Calculated properties

VCrRhIr [Pmmm, no. 47]; r²SCAN; states at the Fermi level per eV per atom of its element (V 3d) 1.09; states at the Fermi level per eV per atom of its element (Cr 3d) 0.62; states at the Fermi level per eV per atom of its element (Rh 4d) 0.32; states at the Fermi level per eV per atom of its element (Ir 5d) 0.28
CdInVF$_{6}$ [C2, no. 5]; r2SCAN+U shifted to the HSE06 gap; refractive index at long wavelengths 1.62; electronic permittivity 2.63; refractive index at 589 nm 1.65; birefringence at long wavelengths 0.018; birefringence at 589 nm 0.020; Abbe number 25
C$_{8}$H$_{8}$B$_{2}$F$_{4}$ [P2$_{1}$/c, no. 14]; r2SCAN+rVV10; mean electron effective mass 2.90 m_e
ScNi$_{4}$Si [Cmmm, no. 65]; r²SCAN; formation energy -0.58 eV/atom
VNi [Pmma, no. 51]; r²SCAN; resistivity times mean free path along worst axis 14.1 ×10⁻¹⁶ Ω m²
CaCu$_{2}$Al$_{4}$ [Pnma, no. 62]; r²SCAN; mean Bader charge (Ca) 1.36 e; mean Bader charge (Cu) -2.46 e; mean Bader charge (Al) 0.89 e
Na$_{2}$Mg$_{2}$NiH$_{6}$ [Pnma, no. 62]; r²SCAN; electron mass (along a) 0.41 m_e; electron mass (along b) 0.62 m_e; electron mass (along c) 1.2 m_e
Y$_{2}$UPuO$_{8}$ [Pmmm, no. 47]; r2SCAN+U; sizes of spin moments (with spin-orbit coupling, Pu) 3.46 μB; net spin moment (with spin-orbit coupling) 3.85 μB per formula unit
Mg$_{3}$CuAl$_{3}$Si$_{2}$ [P$\bar{6}$2m, no. 189]; r²SCAN; elastic constant (C11) 162 GPa; elastic constant (C12) 51.0 GPa; elastic constant (C13) 41.3 GPa; elastic constant (C33) 156 GPa; elastic constant (C44) 46.9 GPa
RbCuPuS$_{3}$ [Cmcm, no. 63]; r2SCAN+rVV10; other spins edge below the valence band top 0.44 eV; other spins edge above the conduction band bottom 1.31 eV
Y$_{3}$Ru$_{2}$Ag [P4/mmm, no. 123]; r²SCAN; bulk modulus 93 GPa
NaClO$_{4}$·2H$_{2}$O [P$\bar{1}$, no. 2]; r2SCAN+rVV10; electron mass within layers 0.60 m_e; electron density of states mass 0.58 m_e; effective density of conduction states at 300 K 1.1e+19 per cm³; distance to the next conduction band 1.88 eV; hole mass 19 m_e; hole mass within layers 16 m_e
CsKMnBr$_{4}$ [P2$_{1}$/m, no. 11]; HSE06; calculated band gap 4.73 eV
monoclinic Cu$_{3}$SbS$_{3}$; r²SCAN; energy above hull 44 meV/atom; cohesive energy 3.56 eV/atom; density 5.09 g/cm³; formation energy with spin-orbit coupling -0.262 eV/atom; vs expt.: density 5.1 g/cm³ (skinnerite, calculated from X-ray cell), formation enthalpy -219 kJ/mol (powder, 298 K, EMF with a Cu+ solid electrolyte)
Ni$_{2}$MnSe$_{6}$ [C2/m, no. 12]; r2SCAN+rVV10; formation energy -0.42 eV/atom
Fr2NaYbCl6 [Fm-3m]; r2SCAN+rVV10; energy above hull 0.0 meV/atom; density 4.72 g/cm³; formation energy with spin-orbit coupling -2.421 eV/atom
CaMg$_{2}$AgAu$_{4}$ [R$\bar{3}$m, no. 166]; r²SCAN; states at the Fermi level per eV per atom of its element (Ca 3d) 0.37; states at the Fermi level per eV per atom of its element (Ag 4d) 0.039; states at the Fermi level per eV per atom of its element (Au 5d) 0.045
Fe2NiRuP2 [Pmc21]; r²SCAN; electrons per atom (filled shells, P 3p) 3.7; band centre from the Fermi level (filled shells, P 3p) -5.99 eV
GeSiAsP [P3m1, no. 156]; HSE06; calculated least direct gap 1.75 eV; calculated band gap with spin-orbit coupling 0.71 eV
CoRhSe$_{4}$ [P2/m, no. 10]; r2SCAN+rVV10; shear modulus 22.4 GPa; Young's modulus 60.6 GPa; Poisson ratio 0.35; density 7.14 g/cm³; hydrostatic bulk modulus 60.5 GPa; universal anisotropy index 1.3
AcNiF$_{6}$ [C2/m, no. 12]; HSE06; calculated least direct gap 2.82 eV; calculated band gap with spin-orbit coupling 2.66 eV
Cs$_{2}$H$_{4}$TeO$_{6}$ [C2/c, no. 15]; r2SCAN+rVV10 shifted to the HSE06 gap; refractive index at long wavelengths 1.63; electronic permittivity 2.65; refractive index at 589 nm 1.64; birefringence at long wavelengths 0.014; birefringence at 589 nm 0.013; Abbe number 54
BaSn$_{6}$Bi$_{2}$ [C2/m, no. 12]; r2SCAN+rVV10; width of hyperbolic range 0.00 eV; mean interband ε2 from 800 to 2500 nm 47
α-KrF2 [I4/mmm]; r2SCAN+rVV10; mean Bader charge (Kr) 0.98 e; mean Bader charge (F) -0.49 e